GGA-PBEsol run on matlockite-type BaFI (100), 4.6 Å thick layer finished: theoretical band-gap energy = 4.1 eV
HISS run on Hf2CrRh (110) (No. 123), 4.5 Å thick layer finished: E_vac − EF = 4.0 eV
GGA-PBEsol run on HfAgZn (10-10) (No. 189), 13.4 Å thick layer finished: mean nearest-neighbor separation = 2.739 Å, height difference between the highest and lowest nuclei in the film = 11.98 Å, minimum interatomic distance = 2.635 Å
LDA run on In2Al3BAs6 (No. 8), neutral Al-on-In antisite defect (site 2 of 2), simulation box of 36 atoms finished: theoretical largest Eg near the Fermi energy = 0.450 eV, theoretical energy gap between occupied and unoccupied states = 0.450 eV
Stillinger-Weber (force field) run on HgTe (No. 8) finished: average volume per atom = 34 A^3/atom [measured: HgTe (F-43m): volume = 34.01 Å³/atom (diffraction)]
HSE run on PdTe2 (No. 62), neutral interstitial C atom, supercell of 24 atoms, under tellurium-rich conditions (remark: doubtful: it includes the strain energy of another functional's geometry) finished: ΔEf = 3.6 eV
MACE-MPA-0 (machine-learned potential) run on Zr2Co12P7 (No. 174), Sc atom occupying a Zr lattice site (18-fold site), substitution level 1/4 finished: energy of substitution = -0.2 eV
GGA-PBEsol run on Ti3Nb2Ge3 (No. 193), neutral Nb-on-Ti antisite defect, 32-site supercell, all Δμ = 0 relative to the elemental phases finished: ΔEf = 0.5 eV
r2SCAN+D3(BJ)-ATM run on YPdGe2 (P21/m) finished: average volume per atom = 19 A^3/atom
N12 run on RuNi3Al4 (110) (No. 123), 4.2 Å thick layer finished: DOS within ~0.2 eV of EF = 0.673 states/eV per atom
vdW-DF-cx run on IrCo5Al6 (010) (No. 65), 6.1 Å thick layer finished: E_vac − EF = 4.8 eV
LDA run on WIr2Al, (110) film, about 10 Å thick, with Ag for the outermost Al finished: theoretical band-gap energy = 0.0 eV
GGA-PBEsol run on θ-Al2Cu (I4/mcm), Mg substituting for Cu, 12.5% Mg (remark: doubtful: the k-mesh, or the interpolation on it, may be too coarse) finished: DOS within ~0.4 eV of EF = 0.334 states/eV per atom
rev-vdW-DF2 run on ordered In0.8Ga0.2N (100) (No. 44), 6.9 Å thick layer (remark: doubtful: it includes the strain energy of another functional's geometry) finished: surface energy per unit area = 1.6 J/m²
GGA-PBEsol run on YMnNiGe2 (100) (No. 119), 8.0 Å thick layer finished: E_vac − EF = 4.1 eV
HSE run on Bi2Sb2Se3Te3, sheet finished: ionisation energy = 5.7 eV